{"formula": "MgTa4InC2", "sg": "P-6m2, hexagonal", "xc": "PET-OMat-S (machine-learned potential)", "K0 [GPa]": 140}
{"formula": "YMn2Ni3", "sg": "P6/mmm, hexagonal", "xc": "DFT (PBE)", "lattice parameter a [angstrom]": 8.843, "c-axis lattice parameter [angstrom]": 3.968}
{"formula": "CsNaCd2P2", "sg": "P4mm, tetragonal", "case": "on the lattice of CsNaMg2P2", "xc": "B3PW91", "calculated lowest direct bandgap [eV]": 1.437}
{"formula": "AsS (arsenic(II) sulfide)", "sg": "P6_3/mmc, hexagonal", "case": "at 4.5 GPa", "xc": "rev-vdW-DF2", "mean atomic volume [A^3/atom]": 17.8, "expt.": "AsS (P21/c) at ambient pressure: volume 24.92 Å³/atom (296 K, diffraction)"}
{"formula": "Er2SbSe", "sg": "R-3m, rhombohedral", "xc": "PET-OMat-S (machine-learned potential)", "shear modulus (VRH average) [GPa]": 34.03, "modulus of elasticity (Hill average) [GPa]": 87.07, "elastic modulus C11 [GPa]": 108.4, "elastic modulus C12 [GPa]": 34.97, "elastic modulus C13 [GPa]": 52.93, "elastic modulus C33 [GPa]": 93.78}
{"formula": "LaAg5Te4", "sg": "C2/m, monoclinic", "xc": "PET-OMAD-S (machine-learned potential)", "E_f [eV/atom]": -0.34}
{"formula": "CrRh", "sg": "Amm2", "xc": "hybrid DFT (HSE06)", "density of states within about 0.4 eV of the Fermi energy [states/eV per atom]": 0.465}
{"formula": "Zr2TiCo3Cu6", "sg": "Fmmm, orthorhombic", "case": "-0.8% biaxial strain in the (001) plane", "xc": "DFT (PBEsol)", "mean atomic volume [A^3/atom]": 12.7}
{"formula": "In2Al2PAs3", "sg": "Cmm2", "case": "-1.5% biaxial strain in the (001) plane", "xc": "hybrid DFT (HSE06)", "mean atomic volume [A^3/atom]": 24.4}
{"formula": "Au8Ag2InGa", "sg": "P2/m, monoclinic", "xc": "SOGGA11", "remark": "doubtful: it includes the strain energy of another functional's geometry", "total energy with respect to the C2/m-ordered phase [meV/atom]": -1.216}
{"formula": "CoPt7", "sg": "Fm-3m", "xc": "DFT (r2SCAN)", "density [g/cm3]": 19.76, "average nearest-neighbour interatomic distance [angstrom]": 2.766, "lattice parameter a [angstrom]": 7.823, "mean Pt-site bond distance (CN = 12) [angstrom]": 2.766}
{"formula": "KScSSe", "sg": "R3m, rhombohedral", "xc": "WC", "calculated lowest direct bandgap [eV]": 2.137}
{"formula": "Fe3PtMn4", "sg": "Pmmm, orthorhombic", "xc": "AM05", "density of states within about 0.2 eV of the Fermi energy [states/eV per atom]": 1.325}
{"formula": "zinc metagermanate ilmenite", "xc": "rigid-ion Morse (force field)", "mean atomic volume [A^3/atom]": 9.7}
{"formula": "SrGeOSe2", "sg": "P2_12_12_1, orthorhombic", "xc": "CAM-B3LYP", "calculated lowest direct bandgap [eV]": 6.201, "expt.": "band gap 3.16 eV (orthorhombic)"}
{"formula": "Ba3HfZr2As6", "sg": "C2/m", "xc": "SevenNet-0 (machine-learned potential)", "E_f [eV/atom]": -1.08}
{"formula": "SrCa3Au4", "sg": "P3m1", "xc": "LAK", "remark": "doubtful: it includes the strain energy of another functional's geometry", "E_f [eV/atom]": -0.59}
{"formula": "CrFe4Rh", "sg": "F-43m", "case": "+2.25% biaxial strain in the (001) plane", "xc": "DFT (r2SCAN)", "remark": "doubtful", "local orbital moment on the most magnetic species [μB]": -0.036, "ΔE vs. the undeformed cell [meV/atom]": 11.70, "mean in-plane stress σ∥ (positive = tensile) [GPa]": 6.018}
{"formula": "WMoIrRh", "sg": "Pmmm, orthorhombic", "xc": "DFT (r2SCAN)", "vt (polycrystal) [km s⁻¹]": 3.331, "elastic Debye temperature θD [K]": 450.5}
{"formula": "GaAlBAs3", "sg": "Cm", "xc": "DFT (r2SCAN)", "remark": "doubtful: the result may have an error that comes from the set-up or the analysis", "average distance from the As site to the atoms in its nearest-neighbour shell [angstrom]": 2.250}
{"formula": "Sc3CoMn2", "sg": "P4/mmm, tetragonal", "xc": "PET-OMat-S (machine-learned potential)", "E_f [eV/atom]": -0.07}
{"formula": "CoP2O6 (cobalt(II) metaphosphate)", "sg": "P-31m, trigonal", "xc": "optPBE-vdW", "remark": "not the ground state", "E_f [eV/atom]": -1.79}
{"formula": "Mn2Ge4SeTe5", "sg": "C2/m, monoclinic", "xc": "DFT (PBEsol)", "remark": "not the ground state", "mean atomic volume [A^3/atom]": 23.9}
{"formula": "Ti5Mo4Ru", "sg": "P4/mmm", "xc": "hybrid DFT (HSE06)", "mean atomic volume [A^3/atom]": 15.2}